Crystal	Space group	Case	measured	Functional	Remark	Phonon-limited resistivity at 300 K [μΩ cm]
Ti2CuNi3Al2	P-4m2	-	-	r2SCAN	-	42.7
Hf3NbRh2	P4/mmm	-	-	PBEsol	doubtful	27.9
Nb3W5	C2	-	-	PBEsol	-	4.5
TiAl2	Pmmn	-	-	r2SCAN	-	21.1
HfTiGeSi3	C2	-	-	PBEsol	-	12.6
Pt2PdGa	Fmmm	-	-	PBEsol	-	21.8
RuPt2AuAl2	P-4m2	with the lattice vectors of RuPt2CuAl2	-	PBEsol	-	35.5
SrRhIrGe2	I-4m2	-	-	r2SCAN	-	17.0
SrMg3Ag2	P6/mmm	-	-	PBEsol	-	10.7
V4CN3	Cmm2	with the lattice vectors of Ta4CN3	-	r2SCAN	doubtful	183.4
Sc3ZnN	P63/m	-	-	r2SCAN	doubtful	76.0
MgCuNiAl	F-43m	-	-	r2SCAN	-	5.1
rock-salt hafnium nitride	-	sheared by +1.8% between the [110] and [001] axes	unstrained HfN (rock-salt, Fm-3m): resistivity 33 μΩ cm (bulk, approximate)	r2SCAN	-	15.6
Hf2IrNi3	R-3m	-	-	PBEsol	-	60.9
TaSiC2	P63mc	-	-	r2SCAN	-	37.3
fluorite-type PtGa2	-	+2% [001] uniaxial strain	unstrained PtGa2 (Fm-3m): resistivity 19.05 μΩ cm (single crystal, 293 K, four-probe)	r2SCAN	-	11.1
MgAgSb	F-43m	-	-	r2SCAN	-	34.6
Zr6PtSi2	P-62m	-	-	r2SCAN	-	77.6
ZrNb2Pt	P42/mmc	-	-	r2SCAN	-	39.0
VW2MoSi8	Pmmm	-	-	r2SCAN	-	26.0
MgNi2Si2	I4/mmm	-	-	PBEsol	-	15.6
La2PtCuGe2	P-6m2	-	-	r2SCAN	-	64.1
TaNi	P21/m	-	-	PBEsol	-	28.7
Ca2Rh	I4/mmm	-	-	PBEsol	-	5.5
Ta4V2C3	P3m1	-	-	PBEsol	-	27.9
NbPdSi	I4mm	-	-	r2SCAN	-	66.3
Y2AsTe	R3m	with the lattice vectors of Sc2AsTe	-	r2SCAN	-	29.7
CdZr2N	R-3m	-	-	r2SCAN	-	28.3
Hf2ZrVN4	P-6m2	-	-	r2SCAN	doubtful	122.2
LaZn2Ge2	C2/m	-	-	r2SCAN	-	38.8
W2Cu3Zn	P4/mmm	-	-	r2SCAN	-	12.5
MgLaIr2Ge2	P-3m1	-	-	PBEsol	-	32.1